InGaZnO4 [R3m], (11-20) surface plane, film thickness 5.0 Å
functional: GGA-PBEsol
electron affinity χ: 4.7 eV

ordered Hf0.25Zr0.75O2 [Pmm2], neutral oxygen vacancy (site 5 of 6), periodic cell with 24 atoms
functional: HSE06@PBE
calculated widest gap in the density of states around E_F: 3.454 eV
calculated highest occupied to lowest unoccupied eigenvalue gap: 1.974 eV

L12 Pd3Sn [Pm-3m], (111) surface, 13.8 Å film
functional: GGA-PBE
remark: doubtful: it includes the strain energy of another functional's geometry
surface formation energy: 1.1 J m-2

Mg4CoNi [C222]
functional: GGA-PBEsol
average volume per atom: 17 Å³ per atom

HfPtS4 [P2/m], sheet, 3 layers
functional: HSE06@PBE
electron affinity χ: 4.9 eV

CsRbClBr [P4/mmm]
functional: PBE+D3
max. Γ phonon freq. (computed cell): 101.2 cm⁻¹
mixing energy relative to Cs2ClBr and Rb2ClBr in the P4/mmm structure: 5.837 meV/atom

CdHgBe2S4 [P3m1]
functional: PET-MAD-S 1.6 (machine-learned potential)
average volume per atom: 20 Å³ per atom

Ga2AlAs3 [Imm2], (100) surface plane, film thickness 6.0 Å
functional: DFT-LDA
electron affinity χ: 5.1 eV

Ni2Cu3 [C2/m]
functional: r2SCAN meta-GGA
shortest interatomic distance: 2.478 Å

ordered Hf0.5Zr0.5O2 [Pban], neutral hafnium vacancy, 24-site supercell, all Δμ = 0 relative to the elemental phases
functional: MACE-MPA-0+D3(BJ) (machine-learned potential)
ΔE_f: 16.6 eV

Zn2GaIn3O8 [R-3m]
functional: PBE+D3
remark: doubtful: it includes the strain energy of another functional's geometry
formation energy per atom: -1.6 eV atom⁻¹

ordered NaBr0.75Cl0.25 [Pm-3m]
functional: GGA-PBEsol
remark: doubtful
max. Γ phonon freq. (computed cell): 164.8 cm⁻¹

CdMg3SeTe3 [Pmm2], Ga substituting for Mg (next to 1 Se and 3 Te), 1 in 12
functional: MACE-MPA-0 (machine-learned potential)
energy of substitution: 1.8 eV

Al4PAs3 [Pmm2], neutral Al vacancy (next to 4 As), under -2.4% of biaxial strain in the (001) plane, 32-atom cell, from the pure elements
functional: GGA-PBEsol
ΔE_f: 3.7 eV

K3NaTe2O6 [P-3]
functional: SCAN
electron effective mass m*: 1.17 m_e

chalcopyrite CdGeAs2
functional: GGA-PBE
remark: doubtful: it includes the strain energy of another functional's geometry
formation energy per atom: -0.1 eV atom⁻¹
experiment: formation enthalpy -64.8 kJ/mol

BiSb3Se2Te4 [Cm], two-dimensional crystal, 2 ML
functional: r2SCAN+D4
calculated band gap: 0.6 eV

CsLiTeO4 [I-4], (100) surface, 6.0 Å film
functional: GGA-PBE
electron affinity χ: 3.2 eV

RuRhAgAl [F-43m], (110) surface, 8.7 Å film
functional: PW91
electronic density of states near the Fermi level (within about 0.2 eV): 1.441 states/eV per atom

PbGe5 [C2/m]
functional: RPBE+D3
remark: doubtful: it includes the strain energy of another functional's geometry
formation energy per atom: 0.2 eV atom⁻¹

CaCrO4 [I41/amd], neutral Ca vacancy, 36-atom cell
functional: GGA-PBE
average outward displacement of the defect's nearest neighbors: 0.058 Å
largest atomic shift in the host crystal: 0.084 Å

LuLa, (11-20) film, about 11 Å thick
functional: GGA-PBEsol
electronic density of states near the Fermi level (within about 0.2 eV): 1.705 states/eV per atom

ordered SnS0.5Se1.5 [P3m1]
functional: PBE+D3(BJ)
unit-cell parameter a: 3.797 Å
unit-cell edge length c: 11.91 Å

ordered Sn0.5Si0.5O2 [Cmmm]
functional: PBE0@PBE
calculated widest gap in the density of states around E_F: 4.851 eV
calculated highest occupied to lowest unoccupied eigenvalue gap: 4.851 eV

Zn2AsBr [R3m], (11-20) surface plane, film thickness 6.1 Å
functional: r2SCAN+rVV10
surface formation energy: 0.4 J m-2

Fe2Ni, thin (10-10)-oriented layer, film thickness ~10 Å, {211}-oriented with respect to the parent cubic axes
functional: AM05
magnetization M: 2.0 Bohr magnetons per atom

monoclinic InGaO3 [C2/m], (001) surface plane, film thickness 17.7 Å
functional: PET-OMat-S (machine-learned potential)
surface formation energy: 1.3 J m-2

VN [Fm-3m]
functional: GGA-PBEsol
electronic density of states near the Fermi level (within about 0.4 eV): 0.755 states/eV per atom

AlBNP [P3m1], neutral boron on the phosphorus site, 36-site supercell, all Δμ = 0 relative to the elemental phases
functional: PET-OMat-S+D3(BJ) (machine-learned potential)
ΔE_f: 1.6 eV

TiO2(B) [C2/m], (110) surface, 10.7 Å film
functional: HSEsol
VBM depth below vacuum: 8.4 eV
experiment: TiO2 (P42/mnm): ionisation energy 7.67 eV (single crystal, (110) face, UPS work function plus XPS valence-band edge)

TiC [P63/mmc]
functional: DFT-LDA
electronic density of states near the Fermi level (within about 0.2 eV): 0.122 states/eV per atom

GeAsSe, sheet
functional: HSE06@PBE
electron affinity χ: 3.5 eV